Calculated properties

vdW-DF3-opt1 gives Br6NaRb2Tl (R-3) an atomic volume of 33.3 Å3/atom.
r2SCAN+SOC predicts that theta-tantalum mononitride (P-6m2) ((10-10) biaxial strain, ε = +0.75%) has an atomic volume of 10.9 Å3/atom. Measurements on unstrained TaN (P-6m2) find a volume of 10.78 Å³/atom (diffraction).
r²SCAN predicts that CuNiSiSr (R3m) has a D(E) averaged from about 0.2 eV below to about 0.2 eV above EF of 0.424 states/eV per atom, a Fermi-surface average of vF of 5.879 10⁵ m/s, an orientationally averaged unscreened plasma frequency of 5.049 eV, a ħω_p,ab of 6.103 eV, a directionally averaged resistivity–mean free path product of 14.11 10⁻¹⁶ Ω m² and a basal-plane ρλ of 9.824 10⁻¹⁶ Ω m².
HSE06 predicts that As4B4InN (R3m) ((10-10) biaxial strain, ε = +2.4%) has a calculated direct gap Eg,dir of 0.634 eV, an energy relative to the unstrained structure of 16.46 meV per atom and a mean in-plane stress (negative in compression) of 7.482 GPa.
r2SCAN+D3(BJ) predicts that As4OS3 (P1) ((001) biaxial strain, ε = -1.5%) has an atomic volume of 21.9 Å3/atom.
PET-MAD-S 1.6 (machine-learned potential) predicts that C2SiTi (P3m1) ([0001] axis strained uniaxially by -1%) has an energy relative to the unstrained structure of 0.678 meV per atom and a uniaxial stress (tension positive) of -1.753 GPa.
PBEsol gives Br4HgIn2Pb (C2/m) a compression modulus of 20 GPa.
r2SCAN+rVV10 gives MoSn3S7Se (P3m1) a formation energy per atom of -0.55 eV/atom.
r²SCAN predicts that AuCuZn (P3m1) has an atomic volume of 14.2 Å3/atom.
MACE-MPA-0 (machine-learned potential) gives Mn3Sn (P4mm) (remark: doubtful) a formation energy per atom of 0.10 eV/atom.
MACE-MPA-0 (machine-learned potential) predicts that GaSiTa4 (I422) has a frequency of the lowest Γ-point optical mode (negative values denote imaginary frequencies) of 70.26 cm-1.
WC predicts that LiSe2Y (P-3m1) has an effective mass of electrons of 0.53 m_0.
MACE-MPA-0 (machine-learned potential) predicts that InNSn3 (Pm-3m) has a compression modulus of 36 GPa.
TM gives AcAgOS (P4/nmm) a directionally averaged hole effective mass (harmonic mean) of 0.519 m_0.
r²SCAN predicts that AgCo3Ni2 (P4/mmm) has an atomic volume of 11.9 Å3/atom.
EAM (force field) predicts that AgAu2Pd9 (P-3m1) has an atomic volume of 15.2 Å3/atom.
r²SCAN predicts that Ba2Cd2Cu2S5 (C2/m) ([001] axis strained uniaxially by -1%) has an ε(0) of 14.4.
LDA gives Br3Cs2FH2 (Fmm2) a formation energy per atom of -1.62 eV/atom.
TM predicts that AuCa2Co3 (R-3m) has a D(E) averaged from about 0.2 eV below to about 0.2 eV above EF of 0.693 states/eV per atom, a spin polarization around the Fermi energy of -53.87 % and a highest spin moment of any atom of 1.478 μ_B.
r2SCAN+D4 predicts that Al3As4In3Sb2 (P3m1) (under an applied pressure of 1 GPa) has a calculated direct gap Eg,dir of 0.665 eV.
GW (G₀W₀@r2SCAN) predicts that Zn2Mg2SeTe3 (R3m) (-2% uniaxial strain along [11-20]) has a calculated direct gap Eg,dir of 2.724 eV.
HSE06 gives Ga2O5Sr2 (C2/m) (in the Sr2In2O5 lattice) a calculated energy band gap of 2.74 eV.
MS0 gives CsSe2Y (P-3m1) an atomic volume of 33.4 Å3/atom.
MN15-L gives MnP2 (P6/mmm) (remark: not the ground state) a magnetization M of 0.00 Bohr magnetons per atom.